Computed values

With rVV10, we obtain for orthorhombic SnGeSe<sub>2</sub> in Pmn2<sub>1</sub>, #31 (in the unit cell of SnGeS<sub>2</sub>) a frequency of the lowest Γ-point optical mode (negative values denote imaginary frequencies) of 38.27 cm⁻¹.
With MACE-MPA-0 (machine-learned potential), we obtain for cubic Cu<sub>3</sub>HgC in Pm-3m, #221 ((001) plane strained biaxially by -1.2%) a frequency of the lowest Γ-point optical mode (negative values denote imaginary frequencies) of 79.86 cm⁻¹.
With DFT-PBEsol, we obtain for hexagonal Rb<sub>4</sub>PF in P-6m2, #187 a crystal density of 3.357 g cm⁻³, an average nearest-neighbor distance of 3.276 Å, a lattice parameter a of 5.509 Å, a unit cell dimension c of 7.374 Å and a mean F-site bond distance (CN = 3) of 3.181 Å.
Calculations on monoclinic SrLa<sub>2</sub>HfO<sub>6</sub> in P2<sub>1</sub>/c, #14 with DFT (r2SCAN) (remark: doubtful: it includes the strain energy of another functional's geometry) yield a ΔH<sub>f</sub> of -3.68 eV atom⁻¹.
With PET-MAD-S 1.6 (machine-learned potential), we obtain for CuAlSn2P4 in I-4 a cell volume per atom of 22.1 Å³ per atom.
With DFT-PBE, we obtain for cubic LaAlO<sub>3</sub> in Pm-3m, #221 an average electron effective mass of 0.58 m_e.
Calculations on shandite-type Co<sub>3</sub>Sn<sub>2</sub>S<sub>2</sub> ((11-20) plane strained biaxially by -3%) with DFT (LDA) yield a net magnetic moment μ of 0.07 Bohr magnetons per atom. As measured, unstrained Co3Sn2S2 (R-3m) has a saturation moment per atom of 0.1412 μB (single crystal, 50 K, saturation magnetisation from M-H loop).
Calculations on hexagonal Cd<sub>3</sub>B<sub>2</sub>Ge<sub>3</sub>C<sub>2</sub> in P-6m2, #187 (3 GPa) with MS2 yield an electronic DOS in a window of about ±0.2 eV centered on the Fermi energy of 0.292 states/eV per atom.
Calculations on TiTaGeSi3 in C2 (-3.6% biaxial strain in the (100) plane, other dimensions held) with DFT-PBE yield an average nearest-neighbor distance of 2.506 Å, a minimum first-shell distance around Si of 2.472 Å and a longest Si bond length in the first coordination shell of 3.259 Å.
With PBE+U, we obtain for monoclinic Sr<sub>2</sub>Ni<sub>2</sub>GeO<sub>7</sub> in P2<sub>1</sub>, #4 a cell volume per atom of 14.9 Å³ per atom.
With DFT-PBEsol, we obtain for rhombohedral GaAlO<sub>3</sub> in R32, #155 ((0001) plane strained biaxially by +2%) an out-of-plane strain ε<sub>⊥</sub> for the (0001) orientation of -1.277 %.
Calculations on monoclinic RuCo<sub>2</sub>NiSi<sub>8</sub> in C2/m, #12 ((010) plane strained biaxially by -1%) with DFT-PBE yield a total energy per atom referenced to zero strain of 2.128 meV per atom and an avg. in-plane stress (+ = tension) of -2.599 GPa.
With r2SCAN+D3(BJ), we obtain for monoclinic SnGeO<sub>3</sub> in C2/m, #12 ((001) plane strained biaxially by -0.75%) (remark: doubtful) an average electron effective mass of 0.33 m_e.
Calculations on ZnWO3 in R-3c with DFT-PBE yield a cell volume per atom of 10.9 Å³ per atom.
With DFT (r2SCAN), we obtain for tetragonal Cr<sub>3</sub>NaN in P-4m2, #115 a net magnetic moment μ of 0.00 Bohr magnetons per atom.
With DFT-PBE, we obtain for YSc2GaN4 in P4/mmm a crystal density of 5.223 g cm⁻³, an average nearest-neighbor distance of 2.140 Å, a lattice parameter a of 3.290 Å, a unit cell dimension c of 8.946 Å and a mean Ga-site bond distance (CN = 6) of 2.242 Å.